First-principles data

- Ba2NiMoSe6 (Fm-3m, cubic), pressurized to 6 GPa: SevenNet-0 (machine-learned potential) volume 24 Å³ per atom
- GeS (R3m): GGA-PBEsol volume 19 Å³ per atom [lab value: GeS (Pnma): volume = 20.54 Å³/atom (diffraction)]
- Pb2HfTiO6 (P4/mmm, tetragonal): GGA-PBE (remark: without LO-TO splitting) top optical phonon 715 cm⁻¹
- CoIn3 (P42/mnm, tetragonal), (001)-plane biaxial strain: -0.75%: AM05 calculated band gap 0.0 eV
- MgCdTi2O6 (R3): PBE0 calculated smallest direct gap 5.676 eV
- LaInTe3 (P3m1, trigonal): r2SCAN+D3(BJ) (remark: without LO-TO splitting) top optical phonon 190 cm⁻¹
- BaCO3 (P63/mmc, hexagonal): GGA-PBEsol energy of formation -2.3 eV per atom [lab value: BaCO3 (Pnma): formation enthalpy = -1218.8 kJ/mol (298 K)]
- Sr2InVO6 (Fm-3m, cubic), shear strain of +2.25% between the [110] and [001] directions: MACE-MPA-0 (machine-learned potential) energy relative to the unstrained cell 1.239 meV/atom, shear stress 1.354 GPa
- B2S2Te (I41md, tetragonal), pressurized to 3 GPa: mBJ hole mass (harmonic mean over directions) 0.911 m_e
- PtSi (Pm-3m): GGA-PBEsol energy of formation -0.3 eV per atom [lab value: PtSi (Pnma): formation enthalpy = -120 kJ/mol (298.15 K)]
- PtCu2Al (C2/m, monoclinic): GGA-PBEsol density of states within about 0.2 eV of the Fermi level 0.301 states/eV per atom, mean Fermi velocity 8.380 10⁵ m/s
- CaMgS2 (Fd-3m, cubic): PET-MAD-S 1.6 (machine-learned potential) transverse speed of sound in a polycrystal 4.131 km/s, elastic Debye temperature 499.9 K
- ordered InP0.4Sb0.6 (Imm2, orthorhombic), -1% [010] uniaxial strain: r²SCAN lattice constant a 4.455 Å, lattice constant b 22.01 Å, lattice constant c 6.312 Å, density 5.373 g/cm³, mean distance to the nearest neighbour 2.645 Å, shortest distance from P to its first shell of neighbours 2.554 Å
- SbInSe2Te (R3m, rhombohedral): optB88-vdW (remark: doubtful: the gap is so narrow that the bands may be inverted) mean electron mass 0.25 electron masses
- In2BSbAs2 (Imm2): DFT-LDA volume 24 Å³ per atom
- ordered Mg0.5Zn0.5Te (P3m1, trigonal), under biaxial strain of +2% in the (0001) plane, other dimensions fixed: WC calculated band gap 1.0 eV